First-principles data

crystal & symmetry & system & theory & remark & total magnetic moment per atom [μ_B/atom] & expt. \\
\hline
cubic VTiO$_{3}$ & Pm$\bar{3}$m, #221 & P = 4 GPa & PBEsol & - & 0.60 & - \\
Ni2Cu3Al & Pm & +2.4% biaxial strain in the (001) plane & LDA & - & 0.11 & - \\
NiH$_{2}$O$_{2}$ & - & two-dimensional crystal & LDA+U & - & 0.40 & - \\
CoAgIr & Imm2 & - & PBEsol & - & 0.69 & - \\
T′-Pr$_{2}$CuO$_{4}$ & I4/mmm, #139 & (001) biaxial strain, ε$_{∥}$ = +2.4%, ε$_{⊥}$ = 0 & r2SCAN & - & 0.50 & - \\
trigonal MnNbAs$_{2}$ & P$\bar{3}$m1, #164 & (0001)-plane biaxial strain: +2% & PBE & doubtful: it relaxed to a cell whose proportions differ from the given one's by over 8% & 0.89 & - \\
orthorhombic MnFePtNi & Pmmm, #47 & - & LDA & - & 0.00 & - \\
WVO4 & Cmmm & +1.2% uniaxial strain along [100] & WC & - & 0.30 & - \\
tetragonal MnO & I$\bar{4}$m2, #119 & (001)-plane biaxial strain: +1.5% & LDA & - & 0.00 & - \\
monoclinic SrV$_{2}$F$_{8}$ & C2/m, #12 & - & PBE+U & - & 0.36 & - \\
hcp Ni & - & (0001)-plane biaxial strain: -1.5% & PBE & - & 0.65 & unstrained Ni (Fm-3m): saturation moment per atom = 0.6 μB (bulk value) \\
hexagonal DyFePt$_{4}$ & P$\bar{6}$m2, #187 & - & PBEsol & - & 1.24 & - \\
CrFeAs2 & P-3m1 & +1.5% biaxial strain in the (0001) plane, other dimensions held & WC & - & 0.62 & - \\
tetragonal Fe$_{3}$SeTe$_{2}$ & P4mm, #99 & uniaxial strain ε = -1.5% along [100] & PBE+D3(BJ) & - & 0.98 & - \\
cubic YZrFe$_{4}$ & F$\bar{4}$3m, #216 & - & PBEsol & - & 0.99 & - \\
orthorhombic Ru$_{3}$Co & Pmm2, #25 & using the Ru$_{3}$Rh cell parameters & r2SCAN & - & 0.32 & - \\
cubic Pd$_{3}$Fe & Pm$\bar{3}$m, #221 & using the Ni$_{3}$Fe cell parameters & PBE & - & 0.94 & unstrained Pd3Fe (phase not stated): saturation moment per atom = 1.09 μB (atomically ordered, extrapolated to 0 K and infinite field, magnetic induction) \\
tetragonal CoAu$_{3}$AgCd$_{3}$ & P4mm, #99 & uniaxial strain ε = -0.8% along [001] & PBEsol & - & 0.18 & - \\
cubic YFeNi$_{4}$Se$_{8}$ & F$\bar{4}$3m, #216 & P = 3 GPa & PBE & - & 0.03 & - \\
Heusler Ni$_{2}$VSn & - & - & LDA & - & 0.14 & - \\
tetragonal Fe$_{5}$Pt$_{2}$Ni$_{3}$ & P4/mmm, #123 & (001)-plane biaxial strain: +1% & WC & - & 1.62 & - \\
trigonal LiCrTe$_{2}$ & P$\bar{3}$m1, #164 & - & vdW-DF-cx & - & 0.75 & - \\
orthorhombic Mn$_{2}$PtPd & Pmmm, #47 & - & PBE & - & 0.00 & - \\
spinel CdCr2S4 & Fd-3m & -1% biaxial strain in the (001) plane & HSE06 & - & 0.86 & unstrained CdCr2S4 (Fd-3m): saturation moment per atom = 0.8571 μB \\